DFT results

r2SCAN+rVV10 predicts that Br3 In1 in C2/m, #12 (T/K = 300) has a lattice thermal conductivity of 1.5 W/(m K), an isotopically pure lattice thermal conductivity of 1.5 W/(m K), a lattice thermal conductivity in 100 nm grains of 1.2 W/(m K), a lattice thermal diffusivity of 1.1 mm²/s, an isochoric heat capacity of 1.30 MJ/(m³ K) and a heat capacity weighted anharmonic linewidth percent of frequency of 2.9.

r2SCAN gives Ga1 O4 Sc1 Zn1 in R3m, #160 (T/K = 600) a lattice thermal conductivity of 6.6 W/(m K), an isotopically pure lattice thermal conductivity of 6.6 W/(m K), a lattice thermal conductivity in 100 nm grains of 4.6 W/(m K), a lattice thermal diffusivity of 1.9 mm²/s, an isochoric heat capacity of 3.42 MJ/(m³ K) and a heat capacity weighted anharmonic linewidth percent of frequency of 4.5.

r2SCAN gives Cu1 O1 Rb1 in I4/mmm, #139 (T/K = 300) a lattice thermal conductivity (a) of 1.9 W/(m K), a lattice thermal conductivity (b) of 1.9 W/(m K) and a lattice thermal conductivity (c) of 2.0 W/(m K).

r2SCAN+rVV10 predicts that Ba1 Ca2 Sr1 Te4 in P2/m, #10 (T/K = 600) has a lattice thermal conductivity of 2.3 W/(m K), an isotopically pure lattice thermal conductivity of 2.3 W/(m K), a lattice thermal conductivity in 100 nm grains of 1.7 W/(m K), a lattice thermal diffusivity of 2.0 mm²/s, an isochoric heat capacity of 1.15 MJ/(m³ K) and a heat capacity weighted anharmonic linewidth percent of frequency of 3.5.

r2SCAN+rVV10 predicts that O8 P2 W1 in C2/m, #12 (T/K = 300) has a lattice thermal conductivity (a) of 1.6 W/(m K), a lattice thermal conductivity (b) of 7.3 W/(m K) and a lattice thermal conductivity (c) of 5.5 W/(m K).

r2SCAN predicts that CrBON in Pmc21 (at 300 K) has a lattice thermal conductivity (a) of 40 W/(m K), a lattice thermal conductivity (b) of 17 W/(m K) and a lattice thermal conductivity (c) of 16 W/(m K).

r2SCAN predicts that monoclinic ZnP2 (T/K = 600) has a lattice thermal conductivity (a) of 8.1 W/(m K), a lattice thermal conductivity (b) of 7.8 W/(m K) and a lattice thermal conductivity (c) of 9.3 W/(m K).

r2SCAN predicts that Cr23C6-type Co23B6 (T/K = 600) (remark: metallic, and in good metals electrons carry most of the heat; by PBEsol, their part is 29 W/(m K) at 300 K; the lattice part leaves out scattering by electrons, so may be too high) has a lattice thermal conductivity of 3.2 W/(m K), an isotopically pure lattice thermal conductivity of 3.2 W/(m K), a lattice thermal conductivity in 100 nm grains of 2.7 W/(m K), a lattice thermal diffusivity of 0.77 mm²/s, an isochoric heat capacity of 4.12 MJ/(m³ K) and a heat capacity weighted anharmonic linewidth percent of frequency of 2.2.

r2SCAN+U predicts that Mn1 O6 Pt1 Te1 in P-31c, #163 (T/K = 600) has a lattice thermal conductivity of 6.0 W/(m K), an isotopically pure lattice thermal conductivity of 6.0 W/(m K), a lattice thermal conductivity in 100 nm grains of 4.4 W/(m K), a lattice thermal diffusivity of 1.9 mm²/s, an isochoric heat capacity of 3.20 MJ/(m³ K) and a heat capacity weighted anharmonic linewidth percent of frequency of 1.8.

r2SCAN+rVV10 predicts that F2 Nb1 S2 in P-1, #2 (T/K = 300) has a lattice thermal conductivity (a) of 15 W/(m K), a lattice thermal conductivity (b) of 22 W/(m K) and a lattice thermal conductivity (c) of 5.5 W/(m K).

r2SCAN gives La1 O4 P1 in Cmcm, #63 (T/K = 600) a lattice thermal conductivity of 3.6 W/(m K), an isotopically pure lattice thermal conductivity of 3.6 W/(m K), a lattice thermal conductivity in 100 nm grains of 3.1 W/(m K), a lattice thermal diffusivity of 1.4 mm²/s, an isochoric heat capacity of 2.59 MJ/(m³ K) and a heat capacity weighted anharmonic linewidth percent of frequency of 3.9.

r2SCAN gives AlCmO3 in R-3c (at 300 K) a lattice thermal conductivity (a) of 6.0 W/(m K), a lattice thermal conductivity (b) of 6.0 W/(m K) and a lattice thermal conductivity (c) of 8.7 W/(m K).

r2SCAN predicts that Al2 Ga1 N3 in Cm, #8 (T/K = 600) has a lattice thermal conductivity (a) of 43 W/(m K), a lattice thermal conductivity (b) of 63 W/(m K) and a lattice thermal conductivity (c) of 46 W/(m K).

r2SCAN+rVV10 predicts that In1 Te1 in P-6m2, #187 (T/K = 300) has a lattice thermal conductivity of 5.1 W/(m K), an isotopically pure lattice thermal conductivity of 5.2 W/(m K), a lattice thermal conductivity in 100 nm grains of 2.7 W/(m K), a lattice thermal diffusivity of 4.5 mm²/s, an isochoric heat capacity of 1.13 MJ/(m³ K) and a heat capacity weighted anharmonic linewidth percent of frequency of 1.1. Experiment gives In1 Te1 (I4/mcm) a thermal conductivity of 1 W/(m K) (300 K).

r2SCAN+U gives double perovskite Sr2MnUO6 (T/K = 600) a lattice thermal conductivity of 1.8 W/(m K), an isotopically pure lattice thermal conductivity of 1.8 W/(m K), a lattice thermal conductivity in 100 nm grains of 1.6 W/(m K), a lattice thermal diffusivity of 0.64 mm²/s, an isochoric heat capacity of 2.77 MJ/(m³ K) and a heat capacity weighted anharmonic linewidth percent of frequency of 7.7.

r2SCAN predicts that Al3 Mg2 S8 Ti1 in R-3m, #166 (T/K = 300) has a lattice thermal conductivity of 7.4 W/(m K), an isotopically pure lattice thermal conductivity of 7.5 W/(m K), a lattice thermal conductivity in 100 nm grains of 4.6 W/(m K), a lattice thermal diffusivity of 4.0 mm²/s, an isochoric heat capacity of 1.88 MJ/(m³ K) and a heat capacity weighted anharmonic linewidth percent of frequency of 1.8.